formula & symmetry & method & V/N [Å3/atom] & experimental value \\
\hline
cadmium telluride (CdTe) & P6_422 & LDA & 29.8 & CdTe (F-43m): volume 34.01 Å³/atom (diffraction) \\